## Ca8PdAu5Zn2 (Fmm2)
r2SCAN+rVV10 results
formation energy from the elements: -0.66 eV atom⁻¹

## MgIrCuAl (F-43m), Ni substituting for Ir, 1 in 8
SevenNet-l3i5 (machine-learned potential) results
substitution energy: 0.52 eV

## Ga₂AlAs₃ (No. 20), In(Ga) (site 1 of 2), substitution level 1/8
DFT-LDA results
remark: doubtful: it includes the strain energy of another functional's geometry
substitution energy: 0.32 eV

## LaGd₂Al₃F₁₈ (No. 71)
HISS results
net magnetization: 0.58 μ_B/atom

## PtCoO₂ delafossite, Nb(Pt), substitution level 1/7
hybrid DFT (HSE06) results
remark: doubtful: the average over energy may be far from the value at the Fermi level itself, and can even change the other way
mean density of states in a window of roughly ±0.4 eV centred on EF: 0.141 states/eV per atom

## Ta3NbV2C6 (P4mm), Hf substituting for V (site 1 of 2), 1 in 8
MACE-MPA-0 (machine-learned potential) results
substitution energy: -1.66 eV

## Ag₂CdGeSTe₃ (No. 40)
DFT (r2SCAN) results
calculated density: 5.681 g/cc
mean nearest-neighbour distance: 2.544 Å
length of lattice vector a: 8.862 Å
cell length b: 8.619 Å
unit-cell parameter c: 12.48 Å
mean S–neighbor distance (4 nearest neighbors): 2.524 Å

## TiNbPdZn (P4mm), (110) surface, 5.9 Å film
DFT (PBEsol) results
WF: 4.10 eV

## AgAl₇ (112̄0) surface (No. 166), t_film = 7.2 Å
SOGGA results
mean density of states in a window of roughly ±0.2 eV centred on EF: 0.390 states/eV per atom

## VO₂ (No. 63)
PET-OMat-S (machine-learned potential) results
volume per atom: 12.6 Å³/atom
expt.: VO2 (P21/c): volume 9.79 Å³/atom (diffraction)

## PdNi₂P, (010)-oriented slab, film thickness ~8 Å, plane indexed on the ordered lattice, Pt replacing the outermost Pd atoms
hybrid DFT (HSE06) results
WF: 5.13 eV

## Cs₂VCl₄Br₂ (No. 139), Ba(Cs), substitution level 1/8
DFT (r2SCAN) results
remark: doubtful
mean density of states in a window of roughly ±0.4 eV centred on EF: 0.250 states/eV per atom

## Zr5Zn4Ga (P4/mmm)
SG4 results
mean density of states in a window of roughly ±0.2 eV centred on EF: 0.652 states/eV per atom

## Fe₄Co₃NiB₄ (No. 38)
hybrid DFT (HSE06) results
remark: doubtful: the cells may be in different spin or electronic states, so their differences needn't come from the stated change
mean density of states in a window of roughly ±0.4 eV centred on EF: 0.267 states/eV per atom
spin polarization near EF: -13.32 %
largest atomic spin magnetic moment: 2.916 Bohr magnetons

## Y₃LuSc₄In₂N₁₀ (No. 5)
MACE-MPA-0 (machine-learned potential) results
S-wave velocity of the polycrystalline material: 4.405 km s⁻¹
θD from the mean sound velocity: 618.0 K

## TiMo₂S₆ (No. 8), 2D slab, thickness 1 layer
rVV10 results
cleaving energy: 0.47 J m⁻²

## ZrMnGe (100) surface (No. 139), t_film = 11.3 Å
PET-OMat-S (machine-learned potential) results
surface energy σ: 1.93 J m⁻²

## BaCaPt₂Ga₂ (112̄0) surface (No. 164), t_film = 4.4 Å
r2SCAN+D3(BJ) results
WF: 3.08 eV

## ZnSiO₃ (No. 161)
HSE06+BSE results
refractive index at 589 nm including excitonic effects: 1.885
expt.: ZnSiO3 (amorphous): refractive index 1.65 (at 589 nm)

## CsRbTlBi (Imm2)
DFT (PBEsol) results
wavenumber of the lowest-lying optical phonon at the Brillouin zone centre (negative if imaginary): 30.84 cm^-1

## InSnSe₃, neutral V(Sn) in a sheet, supercell of 30 atoms
hybrid DFT (HSE06) results
remark: doubtful: the run may have ended in a false, metastable or unconverged electronic or spin state
WF: 6.05 eV

## half-Heusler TiRhSb (No. 216)
r2SCAN+D3(BJ)-ATM results
formation energy from the elements: -0.95 eV atom⁻¹

## ScCoGe (P-62m), (10-10) surface, 11.0 Å film
DFT (PBEsol) results
mean nearest-neighbour distance: 2.500 Å
separation of the film's two opposite outermost atomic planes: 9.865 Å
shortest interatomic contact: 2.345 Å

## NbNi₄Al₅ (No. 123)
hybrid DFT (HSE06) results
remark: doubtful: it includes the strain energy of another functional's geometry
formation energy from the elements: -0.67 eV atom⁻¹